Simulation summary

ordered Mg₀.₄Zn₀.₆O (space group R3m), -2.25% (112̄0) biaxial strain; PBE+D3(BJ); calculated electronic band gap 1.2 eV; vs experiment: Mg0.4Zn0.6O (alloy, wurtzite, P63mc): optical gap = 4.35 eV (film, 298 K, approximate, excitonic absorption edge, barrier layers, optical transmittance)
HgZn5S6 (space group Pm); Stillinger-Weber (force field); bulk elastic modulus 83 GPa
Ni2InSb (space group Pmn21), +1.8% shear strain between [001] and [010]; GGA-PBE (remark: doubtful: the k-mesh, or the interpolation on it, may be too coarse); electronic DOS in a window of about ±0.2 eV centered on the Fermi energy 0.385 states/eV per atom
ordered PbZr₀.₅Ti₀.₅O₃ (space group Pmm2), -2.25% (001) biaxial strain; rev-vdW-DF2 (remark: doubtful); harmonic average of the effective mass of holes over crystal directions 0.510 m_e
tetragonal zircon VBiO₄, external pressure of 3 GPa; PET-OMAD-S (machine-learned potential); V/N 14 A^3/atom; vs experiment: VBiO4 (I41/amd) at ambient pressure: volume = 14.63 Å³/atom (diffraction)
CuAuNb₂Si₄ (space group P4̄m2), same cell size and shape as Zr₂AuCuSi₄; GGA-PBEsol; calculated electronic band gap 0.0 eV
SnPbO₂S (space group I4mm); GGA-PBEsol; lattice parameter along the a axis 3.686 Å; lattice parameter c 12.30 Å; D_calc 7.753 g cm⁻³; avg. NN distance rNN 2.355 Å
ZnMnTe₂ (space group Cm), +1.5% (010) biaxial strain; DFT-LDA; calculated electronic band gap 0.9 eV; vs experiment: unstrained ZnMnTe2 (alloy, F-43m): optical gap = 2.0 eV (UV-vis-NIR absorption edge)
MoS₂, two-dimensional (2D) nanosheet; rev-vdW-DF2; EA 4.4 eV
HfSSe (space group P3m1); r2SCAN+D3(BJ); V/N 24 A^3/atom
WZrTe₈ (space group P422); revPBE (remark: doubtful: it includes the strain energy of another functional's geometry); E_f -0.2 eV/atom
ZrCu (space group Pm3̄m), +2% (111) biaxial strain, out-of-plane dimension fixed; GGA-PBEsol; electronic DOS in a window of about ±0.2 eV centered on the Fermi energy 1.402 states/eV per atom; Fermi-surface average of vF 2.916 10⁵ m/s; total energy per atom referenced to zero strain 11.23 meV atom⁻¹; average in-plane stress (tensile positive) 5.294 GPa
In2GaP3 (space group P3m1); GGA-PBEsol; second-order elastic constant C33 140.8 GPa; second-order elastic constant C44 32.27 GPa; νH 0.279; Vickers hardness (empirical model) 5.522 GPa; vL (polycrystal) 5.095 km/s; shear sound speed (polycrystalline) 2.820 km/s
theta-TaN; PBEsol+SOC; V/N 11 A^3/atom; vs experiment: volume = 10.78 Å³/atom (diffraction)
α-quartz SiO2 (space group P3221), +1.5% biaxial strain in the (11-20) plane; GW (G0W0@PBE); calculated smallest valence-to-conduction band gap at the same k-point 9.174 eV; vs experiment: unstrained SiO2 (P42/mnm): optical gap = 8.75 eV (single crystal, 290 K, optical absorption threshold)
ordered NiSi₀.₂₅Ge₀.₇₅ (space group Pm), strained +1.2% in shear between [001] and [010]; optB88-vdW; electronic DOS in a window of about ±0.2 eV centered on the Fermi energy 0.309 states/eV per atom; total energy per atom referenced to zero strain 0.432 meV atom⁻¹; τ 0.825 GPa